Zn3SSeTe (P3m1), +3% biaxial strain in the (11-20) plane | SevenNet-l3i5 (machine-learned potential) | cell volume per atom 25.2 A^3/atom
NaSn₂ (I4/mmm, no. 139) | DFT (PBEsol) | E_form -0.13 eV per atom [experiment: NaSn2 (C2/m): formation enthalpy = -62.75 kJ/mol (298 K, acid solution calorimetry)]
Co2Ag2AlBi (P3m1) | SevenNet-l3i5 (machine-learned potential) | C44 6.47 GPa
scandium aluminate (R32, no. 155) | mBJ | m_e* 2.67 m0
wurtzite aluminum arsenide (P6₃mc, no. 186) | HSE06@PBE | theoretical bandgap 2.38 eV [experiment: AlAs (F-43m): band gap = 2.16 eV]
NbSiC2 (P3m1) | PET-OMAD-S (machine-learned potential) | C44 32.27 GPa
Li₄NbAu₃O₈ (C2/m, no. 12) | revPBE | cell volume per atom 12.3 A^3/atom
Be₄TeO₇ (F4̄3m, no. 216) | GW (G0W0 from PBEsol) | theoretical smallest valence-to-conduction band gap at the same k-point 4.068 eV
TiSi (Cmmm), +2% uniaxial strain along [100] | DFT (LDA) | lowest zone-centre optic mode frequency (negative when imaginary) 154.6 cm^-1
B1 strontium sulfide, at 4.5 GPa | DFT (r2SCAN) | reciprocal of the direction-averaged inverse hole effective mass 0.530 m0 | melting temperature 3281 K [experiment: SrS (cubic, Fm-3m) at ambient pressure: melting point = 2226 °C]
Cs₂YAsSe (P6̄m2, no. 187), +2.4% uniaxial strain along [11-20] | DFT (PBEsol) (remark: without LO-TO splitting) | highest phonon wavenumber at q = 0 (without LO–TO splitting) 227 cm^-1
RbFeP3O9 (R3) | DFT (r2SCAN) | max. atomic spin moment m_s 3.690 μB
Li2ZnTiH8 (P-1) | AM05 | theoretical bandgap 1.18 eV
CsPbI₂Br (P4/mmm, no. 123), at 1 GPa | DFT (PBEsol) | lattice parameter a 6.176 Å | c-axis lattice parameter 5.749 Å | crystal density 5.102 g cm⁻³ | ⟨d_NN⟩ 3.229 Å | minimum first-shell coordination distance d_min of Pb 2.875 Å | maximum first-shell Pb–neighbour separation r_max 3.088 Å
HfTa₂TiSi₄ (Pmmm, no. 47), at 10 GPa | DFT (PBEsol) | density of states within about 0.2 eV of the Fermi energy 0.461 states/eV per atom
GeSnO₄ (C2, no. 5) | mBJ | m_e* 0.73 m0
NiCu7 (C2/m), +1.2% biaxial strain in the (001) plane | DFT (PBEsol) | lattice parameter a 8.817 Å | cell parameter along the b axis 5.104 Å | c-axis lattice parameter 4.321 Å | crystal density 9.131 g cm⁻³ | ⟨d_NN⟩ 2.504 Å | minimum first-shell coordination distance d_min of Cu 2.502 Å
SbVBi2I2 (P-6m2) | DFT (PBE) | net magnetic moment μ 0.43 μB/atom
Sr3V2O8 (R-3m) | DFT (PBEsol) | cell volume per atom 13.9 A^3/atom [experiment: volume = 14.10 Å³/atom (diffraction)]
MnFe₃ (Pmm2, no. 25) | DFT (PBEsol) | E_form -0.04 eV per atom
Mg₂ZrTiO₆ (I4/m, no. 87) | DFT (r2SCAN) (remark: doubtful: it includes the strain energy of another functional's geometry) | E_form -3.02 eV per atom
HfZrSe₄ (C2/m, no. 12), +1.5% biaxial strain in the (100) plane | PET-OMat-S+D3(BJ) (machine-learned potential) | cell volume per atom 24.9 A^3/atom
tetragonal lead titanate (P4mm, no. 99) | GW (G0W0 from PBE) | theoretical bandgap 3.23 eV
RbAg₄In₆ (P6̄m2, no. 187), at 4 GPa | DFT (r2SCAN) | density of states within about 0.4 eV of the Fermi energy 0.291 states/eV per atom